Relaxed structures from a DFT study of Se on Si's site in MoSi2 (P6222)

They can include metastable forms and reference structures, such as a clean host or a free molecule. Learned potentials proposed many of the starting structures, and made any amorphous part.

A periodic cell (Mo24SeSi47), relaxed in HSE06 with forces of up to 0.11 eV/Å left:
72
Lattice="0 -7.9397 -6.5772 0 -7.9397 6.5772 -9.1679 0 -6.5772" pbc="T T T"
Si -8.057 -8.593 -10.981
Mo -8.006 -9.917 -8.79
Si -5.708 -8.594 -8.777
Si -8.046 -7.293 -8.78
Mo -5.716 -5.951 -8.775
Si -7.991 -4.631 -8.778
Se -9.149 -14.57 -6.627
Si -6.826 -13.183 -6.593
Si -6.859 -10.604 -6.594
Si -4.58 -9.23 -6.59
Mo -6.87 -7.944 -6.588
Mo -2.31 -7.946 -6.588
Si -9.157 -6.655 -6.589
Si -4.573 -6.643 -6.588
Si -6.876 -5.273 -6.596
Mo -9.165 -3.978 -6.583
Si -6.862 -2.674 -6.596
Si -5.694 -15.234 -4.38
Si -5.738 -12.554 -4.384
Si -7.992 -11.271 -4.398
Si -3.413 -11.254 -4.399
Mo -1.142 -9.952 -4.392
Mo -5.718 -9.919 -4.399
Si -8.038 -8.615 -4.422
Si -3.451 -8.6 -4.396
Si -5.706 -7.296 -4.403
Mo -8.012 -5.96 -4.413
Mo -3.43 -5.95 -4.39
Si -5.743 -4.615 -4.399
Si -1.16 -4.636 -4.383
Si -8 -3.316 -4.398
Si -3.42 -3.316 -4.388
Mo -5.726 -1.977 -4.401
Mo -7.988 -13.872 -4.338
Si -1.16 -7.317 -4.319
Si -7.99 -7.329 -2.292
Si -3.466 -15.235 -2.208
Mo -1.155 -13.891 -2.228
Si -3.419 -12.559 -2.212
Si -5.75 -11.257 -2.206
Si -1.174 -11.263 -2.204
Mo -8.028 -9.939 -2.219
Mo -3.437 -9.926 -2.199
Si -5.692 -8.603 -2.204
Si -1.119 -8.611 -2.188
Si -3.456 -7.291 -2.2
Mo -5.719 -5.959 -2.218
Mo -1.157 -5.957 -2.182
Si -7.98 -4.615 -2.22
Si -3.409 -4.623 -2.198
Si -5.744 -3.319 -2.205
Si -1.167 -3.326 -2.204
Mo -3.435 -1.986 -2.201
Si -2.341 -13.181 -0.011
Mo -4.583 -11.906 -0.001
Mo 0.001 -11.897 -0.025
Si -2.281 -10.607 -0.007
Si -4.584 -9.241 -0.007
Si -0.002 -9.247 -0.022
Mo -6.856 -7.948 -0.011
Mo -2.283 -7.947 -0.002
Si -4.568 -6.642 -0.01
Si -2.295 -5.276 -0.006
Mo -4.579 -3.976 -0.009
Si -2.286 -2.677 -0.011
Si -0.007 -1.388 -0.007
Mo -1.142 -9.928 2.176
Si -3.445 -8.595 2.184
Si -1.119 -7.297 2.182
Mo -3.434 -5.956 2.181
Si -1.155 -4.63 2.181
Si -1.106 -8.607 4.381

A periodic cell (Mo24SeSi47, charge -1, net moment 1 μB), relaxed in HSE06 with forces of up to 0.16 eV/Å left:
72
Lattice="0 -7.9397 -6.5772 0 -7.9397 6.5772 -9.1679 0 -6.5772" pbc="T T T"
Si -8.056 -8.585 -10.98
Mo -8.005 -9.921 -8.794
Si -5.705 -8.593 -8.781
Si -8.049 -7.299 -8.773
Mo -5.709 -5.952 -8.768
Si -7.985 -4.629 -8.774
Se -9.164 -14.557 -6.641
Si -6.833 -13.181 -6.583
Mo -9.147 -11.875 -6.567
Si -6.856 -10.604 -6.595
Si -4.577 -9.229 -6.593
Mo -6.869 -7.945 -6.59
Mo -2.301 -7.941 -6.593
Si -9.157 -6.659 -6.586
Si -4.564 -6.641 -6.591
Si -6.873 -5.273 -6.595
Mo -9.165 -3.978 -6.58
Si -6.862 -2.674 -6.594
Si -5.707 -15.227 -4.381
Si -5.735 -12.554 -4.382
Si -7.985 -11.268 -4.392
Si -3.417 -11.256 -4.399
Mo -1.144 -9.951 -4.396
Mo -5.713 -9.914 -4.4
Si -8.033 -8.615 -4.421
Si -3.447 -8.598 -4.396
Si -5.702 -7.293 -4.402
Mo -8.004 -5.96 -4.422
Mo -3.424 -5.952 -4.39
Si -5.745 -4.613 -4.398
Si -1.153 -4.637 -4.378
Si -7.999 -3.321 -4.395
Si -3.417 -3.318 -4.391
Mo -5.726 -1.976 -4.402
Mo -7.991 -13.876 -4.307
Si -1.145 -7.313 -4.317
Mo -1.164 -13.922 -2.282
Si -8.011 -7.331 -2.294
Si -3.462 -15.233 -2.22
Si -3.419 -12.56 -2.215
Si -5.747 -11.253 -2.204
Si -1.173 -11.274 -2.195
Mo -8.023 -9.954 -2.216
Mo -3.443 -9.926 -2.199
Si -5.698 -8.604 -2.201
Si -1.121 -8.617 -2.186
Si -3.457 -7.29 -2.197
Mo -5.72 -5.954 -2.221
Mo -1.164 -5.956 -2.171
Si -7.994 -4.618 -2.207
Si -3.41 -4.621 -2.199
Si -5.752 -3.319 -2.205
Si -1.165 -3.328 -2.203
Mo -3.437 -1.988 -2.2
Si -2.328 -13.178 -0.019
Mo -4.58 -11.902 0.004
Si -2.278 -10.606 -0.007
Si -4.588 -9.24 -0.009
Si -0.001 -9.249 -0.02
Mo -6.85 -7.95 -0.019
Mo -2.285 -7.951 -0.001
Si -4.578 -6.643 -0.012
Si -2.298 -5.273 -0.007
Mo -4.58 -3.97 -0.015
Si -2.286 -2.677 -0.01
Si -0.005 -1.383 -0.01
Mo -1.15 -9.927 2.184
Si -3.451 -8.592 2.182
Si -1.124 -7.308 2.177
Mo -3.448 -5.948 2.164
Si -1.164 -4.631 2.178
Si -1.096 -8.608 4.378

A periodic cell (Mo24SeSi47, net moment 2 μB), relaxed in HSE06:
72
Lattice="0 -7.9397 -6.5772 0 -7.9397 6.5772 -9.1679 0 -6.5772" pbc="T T T"
Si -8.048 -8.593 -10.953
Mo -8.021 -9.925 -8.776
Si -5.71 -8.592 -8.77
Si -8.049 -7.292 -8.763
Mo -5.725 -5.953 -8.764
Si -7.997 -4.628 -8.77
Se -9.159 -14.565 -6.603
Si -6.829 -13.17 -6.574
Mo -9.155 -11.894 -6.557
Si -6.861 -10.602 -6.585
Si -4.584 -9.231 -6.584
Mo -6.875 -7.942 -6.579
Mo -2.289 -7.928 -6.581
Si -9.162 -6.655 -6.575
Si -4.573 -6.638 -6.582
Si -6.88 -5.269 -6.584
Mo -4.586 -3.963 -6.566
Si -6.867 -2.67 -6.58
Si -5.714 -15.228 -4.376
Si -5.739 -12.554 -4.373
Si -7.996 -11.266 -4.386
Si -3.425 -11.255 -4.387
Mo -5.723 -9.917 -4.393
Mo -1.157 -9.93 -4.388
Si -8.033 -8.615 -4.413
Si -3.46 -8.596 -4.385
Si -5.709 -7.29 -4.393
Mo -8.013 -5.952 -4.411
Mo -3.43 -5.955 -4.379
Si -5.75 -4.615 -4.389
Si -1.164 -4.623 -4.366
Si -8.004 -3.32 -4.385
Si -3.426 -3.315 -4.383
Mo -5.735 -1.977 -4.391
Mo -8.012 -13.901 -4.348
Si -1.164 -7.316 -4.295
Si -8.013 -7.325 -2.296
Si -3.466 -15.229 -2.208
Mo -1.164 -13.923 -2.248
Si -3.426 -12.558 -2.206
Si -5.752 -11.252 -2.194
Si -1.178 -11.272 -2.182
Mo -8.016 -9.94 -2.198
Mo -3.448 -9.923 -2.189
Si -5.704 -8.601 -2.19
Si -1.132 -8.615 -2.167
Si -3.464 -7.289 -2.185
Mo -5.735 -5.954 -2.207
Mo -1.16 -5.95 -2.166
Si -8.001 -4.614 -2.2
Si -3.415 -4.618 -2.189
Si -5.756 -3.319 -2.195
Si -1.173 -3.323 -2.19
Mo -3.439 -1.984 -2.191
Si -2.345 -13.176 -0.011
Si -2.285 -10.602 0.004
Si -4.592 -9.238 0.001
Si -0.007 -9.242 -0.005
Mo -6.877 -7.935 0.003
Mo -2.294 -7.946 0.009
Si -4.583 -6.641 -0.002
Si -2.302 -5.267 0.003
Mo -4.58 -3.966 -0.005
Mo 0 -3.967 0.007
Si -2.29 -2.671 0.001
Si -0.01 -1.387 -0.003
Mo -1.151 -9.924 2.197
Si -3.457 -8.589 2.193
Si -1.135 -7.297 2.188
Mo -3.453 -5.947 2.175
Si -1.171 -4.628 2.193
Si -1.113 -8.603 4.378

A periodic cell (Mo24SeSi47, charge -2, net moment 2 μB), relaxed in HSE06 with forces of up to 0.15 eV/Å left:
72
Lattice="0 -7.9397 -6.5772 0 -7.9397 6.5772 -9.1679 0 -6.5772" pbc="T T T"
Si -8.044 -8.574 -10.981
Mo -8.013 -9.921 -8.781
Si -5.709 -8.586 -8.772
Si -8.059 -7.299 -8.754
Mo -5.71 -5.949 -8.751
Si -7.995 -4.618 -8.752
Si -6.846 -13.19 -6.568
Mo -9.131 -11.878 -6.553
Mo -4.58 -11.899 -6.571
Si -6.861 -10.611 -6.58
Si -4.583 -9.232 -6.584
Mo -2.325 -7.954 -6.578
Mo -6.877 -7.941 -6.578
Si -9.166 -6.655 -6.573
Si -4.573 -6.638 -6.58
Si -6.877 -5.266 -6.581
Mo -4.594 -3.959 -6.563
Si -6.861 -2.67 -6.59
Si -5.738 -15.214 -4.391
Si -5.748 -12.557 -4.371
Si -7.993 -11.263 -4.375
Si -3.423 -11.252 -4.388
Mo -5.726 -9.907 -4.383
Mo -1.146 -9.947 -4.387
Si -8.042 -8.613 -4.406
Si -3.452 -8.592 -4.389
Si -5.71 -7.29 -4.39
Mo -8.004 -5.962 -4.407
Mo -3.429 -5.946 -4.38
Si -5.751 -4.61 -4.384
Si -1.157 -4.635 -4.361
Si -8.002 -3.316 -4.385
Si -3.42 -3.318 -4.38
Mo -5.732 -1.98 -4.376
Si -1.141 -7.301 -4.312
Mo -8 -13.851 -4.245
Mo -1.178 -13.929 -2.285
Si -8.024 -7.334 -2.273
Si -3.476 -15.231 -2.209
Si -3.424 -12.56 -2.207
Si -5.756 -11.25 -2.195
Si -1.173 -11.27 -2.185
Mo -8.046 -9.953 -2.218
Mo -3.439 -9.921 -2.196
Si -5.694 -8.603 -2.201
Si -1.126 -8.613 -2.178
Si -3.459 -7.288 -2.186
Mo -5.718 -5.951 -2.213
Mo -1.18 -5.958 -2.152
Si -7.998 -4.621 -2.196
Si -3.423 -4.622 -2.187
Si -5.756 -3.316 -2.192
Si -1.173 -3.323 -2.192
Mo -3.445 -1.99 -2.192
Se -0.018 -14.53 -0.069
Mo -6.812 -7.981 -0.065
Si -2.333 -13.178 -0.01
Si -2.285 -10.609 0.003
Si -0.004 -9.251 -0.007
Si -4.594 -9.242 -0.002
Mo -2.288 -7.953 0.01
Si -4.584 -6.647 -0.002
Si -2.308 -5.262 0.004
Mo -0.006 -3.972 0.012
Si -2.293 -2.676 0
Si -0.008 -1.368 -0.002
Mo -1.163 -9.921 2.193
Si -3.466 -8.589 2.192
Si -1.133 -7.309 2.185
Mo -3.46 -5.945 2.169
Si -1.172 -4.626 2.19
Si -1.114 -8.606 4.392

A periodic cell (Mo24SeSi47, charge -2), relaxed in HSE06 with forces of up to 0.11 eV/Å left:
72
Lattice="0 -7.9397 -6.5772 0 -7.9397 6.5772 -9.1679 0 -6.5772" pbc="T T T"
Si -8.054 -8.563 -10.989
Mo -8.029 -9.94 -8.802
Si -5.706 -8.59 -8.783
Si -8.064 -7.312 -8.755
Mo -5.696 -5.944 -8.732
Si -7.974 -4.612 -8.749
Mo -4.592 -11.893 -6.578
Si -6.864 -10.596 -6.574
Si -4.598 -9.235 -6.585
Mo -6.872 -7.962 -6.588
Mo -2.298 -7.911 -6.604
Si -9.16 -6.668 -6.573
Si -4.562 -6.646 -6.576
Si -6.874 -5.264 -6.581
Mo -4.581 -3.952 -6.55
Si -6.861 -2.663 -6.584
Si -6.852 -13.189 -6.549
Mo -9.111 -11.859 -6.432
Si -5.741 -15.207 -4.382
Si -5.724 -12.555 -4.362
Si -7.965 -11.259 -4.354
Si -3.425 -11.247 -4.383
Mo -5.704 -9.903 -4.374
Mo -1.16 -9.936 -4.396
Si -8.035 -8.615 -4.404
Si -3.436 -8.598 -4.386
Si -5.71 -7.285 -4.385
Mo -7.996 -5.971 -4.431
Mo -3.426 -5.958 -4.383
Si -5.757 -4.616 -4.381
Si -8.005 -3.324 -4.387
Si -3.423 -3.32 -4.374
Mo -5.734 -1.976 -4.377
Si -1.133 -7.285 -4.316
Si -1.152 -4.646 -4.331
Mo -7.976 -13.859 -4.245
Mo -1.173 -13.979 -2.388
Si -8.039 -7.331 -2.277
Si -3.48 -15.235 -2.231
Si -3.417 -12.567 -2.204
Si -1.153 -11.302 -2.172
Si -5.736 -11.25 -2.184
Mo -8.029 -9.959 -2.21
Mo -3.432 -9.929 -2.181
Si -5.691 -8.6 -2.187
Si -1.132 -8.627 -2.181
Si -3.458 -7.283 -2.18
Mo -5.725 -5.945 -2.206
Si -8.042 -4.623 -2.173
Si -3.429 -4.621 -2.183
Si -5.774 -3.323 -2.187
Si -1.171 -3.327 -2.189
Mo -3.45 -1.992 -2.183
Mo -1.176 -5.962 -2.141
Se -0.113 -14.444 -0.162
Si -2.328 -13.169 -0.008
Si -2.276 -10.605 0.011
Si -0.001 -9.264 -0.004
Si -4.604 -9.236 0.006
Mo -6.829 -7.967 -0.042
Mo -2.288 -7.96 0.006
Si -4.598 -6.643 -0.004
Si -2.311 -5.265 -0.001
Mo 0 -3.965 0.006
Si -2.294 -2.667 -0.001
Si -0.004 -1.354 -0.009
Mo -1.172 -9.928 2.205
Si -3.462 -8.596 2.187
Si -1.135 -7.337 2.16
Mo -3.486 -5.935 2.153
Si -1.188 -4.617 2.162
Si -1.099 -8.62 4.367

A periodic cell (Mo24SeSi47, charge +2), relaxed in DD-RSH-CAM:
72
Lattice="0 -7.9397 -6.5772 0 -7.9397 6.5772 -9.1679 0 -6.5772" pbc="T T T"
Si -8.028 -8.608 -10.943
Mo -8.033 -9.928 -8.77
Si -5.713 -8.593 -8.768
Si -8.044 -7.281 -8.769
Mo -5.74 -5.956 -8.776
Si -8.007 -4.625 -8.771
Se -9.154 -14.592 -6.584
Si -6.818 -13.168 -6.578
Mo -4.576 -11.906 -6.573
Si -6.866 -10.599 -6.584
Si -4.591 -9.239 -6.583
Mo -6.876 -7.939 -6.577
Mo -2.279 -7.925 -6.578
Si -9.161 -6.647 -6.579
Si -4.582 -6.638 -6.58
Si -6.882 -5.268 -6.584
Mo -9.166 -3.958 -6.572
Mo -4.586 -3.966 -6.572
Si -6.866 -2.664 -6.58
Si -5.708 -15.233 -4.386
Mo -8.023 -13.902 -4.408
Si -5.735 -12.559 -4.372
Si -8.005 -11.264 -4.388
Si -3.421 -11.255 -4.386
Mo -5.727 -9.928 -4.395
Mo -1.156 -9.912 -4.387
Si -8.032 -8.617 -4.417
Si -3.467 -8.6 -4.385
Si -5.715 -7.29 -4.394
Mo -3.433 -5.961 -4.382
Mo -8.023 -5.95 -4.406
Si -5.746 -4.622 -4.387
Si -1.174 -4.614 -4.368
Si -8.003 -3.316 -4.389
Si -3.43 -3.313 -4.384
Mo -5.735 -1.985 -4.389
Si -1.19 -7.318 -4.287
Si -7.989 -7.319 -2.302
Si -3.471 -15.232 -2.194
Mo -1.146 -13.904 -2.185
Si -3.427 -12.56 -2.203
Si -5.753 -11.258 -2.193
Si -1.174 -11.263 -2.189
Mo -8.014 -9.915 -2.198
Mo -3.441 -9.929 -2.192
Si -5.698 -8.602 -2.193
Si -1.134 -8.613 -2.163
Si -3.463 -7.291 -2.187
Mo -5.744 -5.96 -2.198
Mo -1.146 -5.95 -2.182
Si -7.993 -4.611 -2.211
Si -3.417 -4.622 -2.187
Si -5.748 -3.319 -2.193
Si -1.176 -3.318 -2.189
Mo -3.439 -1.985 -2.194
Si -2.362 -13.177 -0.006
Mo -0.001 -11.924 0.004
Si -2.285 -10.6 0.003
Si -4.586 -9.238 0.004
Si -0.008 -9.24 -0.004
Mo -6.886 -7.93 0.009
Mo -2.292 -7.94 0.008
Si -4.573 -6.639 -0.001
Si -2.299 -5.268 0.002
Si -2.29 -2.665 0.002
Si -0.01 -1.395 -0.005
Mo -1.139 -9.926 2.189
Si -3.45 -8.593 2.195
Si -1.135 -7.28 2.19
Mo -3.435 -5.954 2.192
Si -1.16 -4.626 2.195
Si -1.137 -8.605 4.367

A periodic cell (Mo24SeSi47, charge +1, net moment 1 μB), relaxed in DD-RSH-CAM:
72
Lattice="0 -7.9397 -6.5772 0 -7.9397 6.5772 -9.1679 0 -6.5772" pbc="T T T"
Si -8.044 -8.598 -10.956
Mo -8.026 -9.924 -8.772
Si -5.713 -8.592 -8.768
Si -8.051 -7.286 -8.771
Mo -5.736 -5.955 -8.773
Si -8.004 -4.628 -8.772
Se -9.15 -14.58 -6.589
Si -6.824 -13.175 -6.58
Si -6.864 -10.604 -6.583
Si -4.589 -9.232 -6.581
Mo -6.875 -7.94 -6.578
Mo -2.3 -7.934 -6.575
Si -9.161 -6.652 -6.579
Si -4.58 -6.639 -6.579
Si -6.883 -5.267 -6.586
Mo -4.587 -3.965 -6.569
Si -6.867 -2.668 -6.583
Si -5.703 -15.233 -4.38
Mo -8.008 -13.888 -4.373
Si -5.741 -12.554 -4.374
Si -8 -11.268 -4.388
Si -3.419 -11.254 -4.387
Mo -5.726 -9.922 -4.392
Mo -1.153 -9.929 -4.385
Si -8.039 -8.612 -4.413
Si -3.463 -8.597 -4.384
Si -5.713 -7.292 -4.393
Mo -8.022 -5.952 -4.409
Mo -3.437 -5.953 -4.38
Si -5.75 -4.616 -4.388
Si -1.172 -4.624 -4.37
Si -8.004 -3.316 -4.388
Si -3.427 -3.314 -4.381
Mo -5.735 -1.98 -4.389
Si -1.179 -7.318 -4.299
Si -7.995 -7.321 -2.29
Si -3.473 -15.232 -2.196
Mo -1.157 -13.894 -2.207
Si -3.425 -12.558 -2.202
Si -5.757 -11.258 -2.194
Si -1.179 -11.263 -2.191
Mo -8.025 -9.928 -2.204
Mo -3.444 -9.927 -2.19
Si -5.698 -8.601 -2.194
Si -1.129 -8.612 -2.17
Si -3.464 -7.291 -2.188
Mo -5.732 -5.957 -2.203
Mo -1.156 -5.951 -2.175
Si -7.992 -4.617 -2.209
Si -3.414 -4.621 -2.187
Si -5.753 -3.32 -2.194
Si -1.176 -3.32 -2.191
Mo -3.441 -1.984 -2.192
Si -2.354 -13.18 -0.004
Mo -0.002 -11.915 -0.001
Si -2.284 -10.605 0.002
Si -4.588 -9.237 0.004
Si -0.008 -9.241 -0.007
Mo -6.867 -7.941 0.003
Mo -2.288 -7.941 0.009
Si -4.571 -6.641 0
Si -2.3 -5.269 0.005
Mo -4.578 -3.969 0.004
Mo 0.001 -3.965 0.005
Si -2.288 -2.669 0.001
Si -0.012 -1.384 0
Mo -1.143 -9.924 2.187
Si -3.452 -8.591 2.195
Si -1.129 -7.287 2.191
Mo -3.439 -5.953 2.192
Si -1.163 -4.626 2.193
Si -1.123 -8.601 4.38

A periodic cell (Mo24SeSi47), relaxed in DD-RSH-CAM:
72
Lattice="0 -7.9397 -6.5772 0 -7.9397 6.5772 -9.1679 0 -6.5772" pbc="T T T"
Si -8.053 -8.591 -10.981
Mo -8.01 -9.919 -8.788
Si -5.708 -8.596 -8.779
Si -8.047 -7.295 -8.782
Mo -5.721 -5.954 -8.779
Si -7.992 -4.63 -8.778
Se -9.147 -14.573 -6.618
Si -6.827 -13.185 -6.591
Mo -9.165 -11.901 -6.596
Si -6.858 -10.605 -6.593
Si -4.581 -9.229 -6.59
Mo -6.869 -7.942 -6.589
Mo -2.311 -7.944 -6.584
Si -9.156 -6.655 -6.591
Si -4.573 -6.642 -6.589
Si -6.876 -5.271 -6.598
Mo -9.164 -3.975 -6.584
Si -6.861 -2.673 -6.595
Si -5.694 -15.235 -4.383
Si -5.738 -12.555 -4.385
Si -7.991 -11.272 -4.396
Si -3.413 -11.256 -4.398
Mo -1.143 -9.95 -4.392
Mo -5.718 -9.919 -4.399
Si -8.039 -8.612 -4.422
Si -3.451 -8.6 -4.395
Si -5.706 -7.296 -4.402
Mo -8.012 -5.956 -4.418
Mo -3.43 -5.951 -4.394
Si -5.743 -4.615 -4.398
Si -1.16 -4.636 -4.385
Si -7.999 -3.315 -4.397
Si -3.418 -3.316 -4.39
Mo -5.723 -1.98 -4.401
Mo -7.993 -13.874 -4.346
Si -1.159 -7.319 -4.321
Si -7.991 -7.329 -2.291
Si -3.467 -15.234 -2.206
Mo -1.157 -13.89 -2.23
Si -3.42 -12.56 -2.211
Si -5.752 -11.258 -2.206
Si -1.175 -11.263 -2.204
Mo -8.028 -9.94 -2.216
Mo -3.44 -9.929 -2.2
Si -5.692 -8.603 -2.204
Si -1.12 -8.612 -2.187
Si -3.457 -7.293 -2.199
Mo -5.717 -5.959 -2.217
Mo -1.158 -5.958 -2.182
Si -7.98 -4.618 -2.219
Si -3.409 -4.624 -2.198
Si -5.747 -3.32 -2.205
Si -1.168 -3.326 -2.205
Mo -3.436 -1.987 -2.202
Si -2.341 -13.18 -0.013
Mo -4.583 -11.905 0
Si -2.279 -10.608 -0.009
Si -4.582 -9.24 -0.006
Si -0.002 -9.246 -0.022
Mo -6.85 -7.951 -0.009
Mo -2.279 -7.944 0
Si -4.566 -6.643 -0.011
Si -2.296 -5.275 -0.005
Mo -4.577 -3.974 -0.009
Si -2.284 -2.676 -0.01
Si -0.007 -1.381 -0.005
Mo -1.14 -9.924 2.176
Si -3.445 -8.593 2.184
Si -1.119 -7.295 2.181
Mo -3.436 -5.956 2.18
Si -1.156 -4.628 2.18
Si -1.106 -8.605 4.382

A periodic cell (Mo24SeSi47, charge -4), relaxed in DD-RSH-CAM with forces of up to 0.25 eV/Å left:
72
Lattice="0 -7.9397 -6.5772 0 -7.9397 6.5772 -9.1679 0 -6.5772" pbc="T T T"
Si -8.006 -8.576 -10.943
Mo -8.036 -5.998 -10.594
Mo -7.996 -9.926 -8.783
Si -5.709 -8.579 -8.775
Si -8.066 -7.36 -8.667
Mo -5.686 -5.942 -8.692
Si -7.996 -4.597 -8.677
Si -6.832 -13.225 -6.58
Mo -4.605 -11.912 -6.579
Si -6.887 -10.628 -6.579
Si -4.577 -9.24 -6.589
Mo -6.876 -7.966 -6.556
Mo -2.321 -7.974 -6.567
Si -4.546 -6.653 -6.571
Si -6.869 -5.276 -6.559
Si -6.859 -2.667 -6.592
Mo -4.581 -3.95 -6.546
Se -9.002 -14.431 -6.374
Si -5.821 -15.203 -4.417
Si -5.794 -12.603 -4.361
Si -8.062 -11.332 -4.387
Si -3.448 -11.269 -4.394
Mo -5.738 -9.933 -4.394
Mo -1.149 -9.949 -4.381
Si -8.045 -8.627 -4.388
Si -3.453 -8.598 -4.396
Si -5.704 -7.301 -4.396
Mo -8.008 -5.967 -4.421
Mo -3.412 -5.949 -4.397
Si -5.744 -4.606 -4.386
Si -1.1 -4.647 -4.388
Si -8.003 -3.313 -4.381
Si -3.39 -3.331 -4.379
Mo -5.736 -1.978 -4.381
Si -1.121 -7.299 -4.278
Mo -1.203 -13.876 -2.32
Si -3.453 -15.214 -2.202
Si -3.454 -12.575 -2.201
Si -5.763 -11.259 -2.199
Si -1.212 -11.258 -2.228
Mo -8.062 -9.972 -2.223
Mo -3.463 -9.927 -2.216
Si -5.705 -8.622 -2.235
Si -1.137 -8.627 -2.166
Si -8.067 -7.307 -2.248
Si -3.455 -7.287 -2.186
Mo -5.701 -5.952 -2.245
Si -8 -4.647 -2.231
Si -3.43 -4.638 -2.19
Si -5.753 -3.319 -2.192
Si -1.177 -3.334 -2.188
Mo -3.449 -1.995 -2.197
Mo -1.224 -5.983 -2.097
Mo -0.059 -11.855 -0.168
Mo -6.801 -8.003 -0.172
Si -2.289 -13.188 -0.031
Si -2.298 -10.597 -0.015
Si -4.601 -9.256 -0.015
Si -0.021 -9.279 -0.002
Mo -2.303 -7.981 0.031
Si -4.608 -6.674 -0.008
Si -0.016 -6.663 0.029
Si -2.335 -5.263 0.013
Mo -0.013 -3.96 0.031
Si -2.295 -2.665 -0.004
Si -0.007 -1.34 0.003
Mo -1.156 -9.938 2.206
Si -3.499 -8.589 2.197
Si -1.139 -7.327 2.192
Mo -3.484 -5.951 2.154
Si -1.198 -4.626 2.181
Si -1.111 -8.575 4.421

A periodic cell (Mo24SeSi47, charge -3, net moment 1 μB), relaxed in DD-RSH-CAM with forces of up to 0.18 eV/Å left:
72
Lattice="0 -7.9397 -6.5772 0 -7.9397 6.5772 -9.1679 0 -6.5772" pbc="T T T"
Si -8.042 -8.572 -10.988
Mo -8.018 -9.946 -8.794
Si -5.707 -8.6 -8.778
Si -8.061 -7.319 -8.751
Mo -5.701 -5.961 -8.739
Si -7.99 -4.628 -8.742
Si -6.859 -13.201 -6.551
Mo -4.583 -11.901 -6.571
Si -6.858 -10.614 -6.571
Si -4.586 -9.246 -6.583
Mo -6.876 -7.962 -6.58
Mo -2.322 -7.959 -6.575
Si -9.164 -6.673 -6.572
Si -4.566 -6.651 -6.576
Si -6.874 -5.279 -6.579
Mo -4.593 -3.97 -6.554
Si -6.861 -2.679 -6.587
Mo -9.097 -11.87 -6.442
Si -5.756 -15.215 -4.397
Si -5.736 -12.573 -4.365
Si -3.427 -11.261 -4.383
Mo -1.148 -9.955 -4.392
Mo -5.717 -9.915 -4.375
Si -8.038 -8.629 -4.403
Si -3.442 -8.606 -4.385
Si -5.714 -7.298 -4.385
Mo -7.996 -5.984 -4.423
Mo -3.427 -5.964 -4.376
Si -5.753 -4.628 -4.378
Si -8.004 -3.336 -4.382
Si -3.425 -3.332 -4.378
Mo -5.736 -1.991 -4.374
Si -7.972 -11.265 -4.35
Si -1.128 -7.301 -4.324
Si -1.157 -4.652 -4.336
Mo -7.997 -13.857 -4.226
Mo -1.176 -13.99 -2.378
Si -8.039 -7.349 -2.276
Si -3.48 -15.246 -2.218
Si -3.414 -12.582 -2.207
Si -5.746 -11.264 -2.186
Si -1.153 -11.309 -2.173
Mo -8.042 -9.974 -2.213
Mo -3.434 -9.939 -2.19
Si -5.694 -8.617 -2.195
Si -1.128 -8.635 -2.182
Si -3.46 -7.301 -2.183
Mo -5.722 -5.96 -2.208
Si -8.038 -4.641 -2.167
Si -3.43 -4.634 -2.185
Si -5.768 -3.332 -2.188
Si -1.173 -3.333 -2.189
Mo -3.449 -2.007 -2.191
Mo -1.181 -5.973 -2.14
Se -0.061 -14.465 -0.142
Mo -6.809 -7.995 -0.074
Si -2.325 -13.193 -0.012
Si -2.277 -10.623 0.006
Si -4.602 -9.256 -0.001
Si 0 -9.27 -0.005
Mo -2.288 -7.975 0.004
Si -4.595 -6.659 -0.005
Si -2.314 -5.275 0.001
Mo -0.006 -3.982 0.01
Si -2.295 -2.685 0.001
Si -0.007 -1.364 -0.005
Mo -1.18 -9.933 2.199
Si -3.469 -8.603 2.188
Si -1.14 -7.346 2.163
Mo -3.484 -5.947 2.154
Si -1.182 -4.636 2.172
Si -1.112 -8.625 4.384

A periodic cell (Mo24SeSi47, charge -1, net moment 1 μB), relaxed in DD-RSH-CAM:
72
Lattice="0 -7.9397 -6.5772 0 -7.9397 6.5772 -9.1679 0 -6.5772" pbc="T T T"
Si -8.053 -8.585 -10.98
Mo -8.005 -9.921 -8.794
Si -5.706 -8.594 -8.781
Si -8.048 -7.298 -8.774
Mo -5.711 -5.954 -8.77
Si -7.987 -4.63 -8.775
Se -9.16 -14.559 -6.635
Si -6.831 -13.183 -6.583
Mo -9.149 -11.879 -6.566
Si -6.855 -10.602 -6.595
Si -4.577 -9.23 -6.593
Mo -6.869 -7.944 -6.589
Mo -2.303 -7.942 -6.591
Si -9.157 -6.658 -6.586
Si -4.564 -6.639 -6.591
Si -6.874 -5.274 -6.596
Mo -9.165 -3.978 -6.579
Si -6.861 -2.673 -6.595
Si -5.708 -15.226 -4.383
Si -5.735 -12.555 -4.382
Si -7.987 -11.267 -4.391
Si -3.417 -11.255 -4.398
Mo -1.143 -9.951 -4.398
Mo -5.714 -9.914 -4.401
Si -8.032 -8.616 -4.421
Si -3.446 -8.599 -4.396
Si -5.703 -7.293 -4.401
Mo -8.005 -5.96 -4.423
Mo -3.424 -5.951 -4.391
Si -5.744 -4.614 -4.398
Si -1.154 -4.636 -4.378
Si -8 -3.32 -4.395
Si -3.419 -3.317 -4.391
Mo -5.727 -1.977 -4.402
Mo -7.996 -13.875 -4.313
Si -1.147 -7.314 -4.318
Mo -1.161 -13.92 -2.276
Si -8.008 -7.331 -2.292
Si -3.461 -15.232 -2.218
Si -3.421 -12.561 -2.214
Si -5.747 -11.253 -2.204
Si -1.171 -11.272 -2.196
Mo -8.024 -9.954 -2.217
Mo -3.444 -9.926 -2.199
Si -5.699 -8.606 -2.201
Si -1.122 -8.619 -2.186
Si -3.456 -7.29 -2.197
Mo -5.72 -5.955 -2.221
Mo -1.163 -5.956 -2.172
Si -7.994 -4.619 -2.206
Si -3.411 -4.622 -2.199
Si -5.751 -3.319 -2.205
Si -1.165 -3.327 -2.203
Mo -3.436 -1.988 -2.202
Si -2.329 -13.18 -0.02
Mo -4.58 -11.903 0.006
Si -2.278 -10.604 -0.008
Si -4.587 -9.241 -0.01
Si -0.001 -9.25 -0.021
Mo -2.283 -7.952 0
Mo -6.846 -7.949 -0.019
Si -4.576 -6.642 -0.012
Si -2.298 -5.275 -0.006
Mo -4.579 -3.97 -0.013
Si -2.285 -2.676 -0.011
Si -0.005 -1.383 -0.011
Mo -1.15 -9.926 2.181
Si -3.45 -8.591 2.183
Si -1.126 -7.306 2.178
Mo -3.449 -5.947 2.165
Si -1.163 -4.631 2.179
Si -1.098 -8.607 4.378
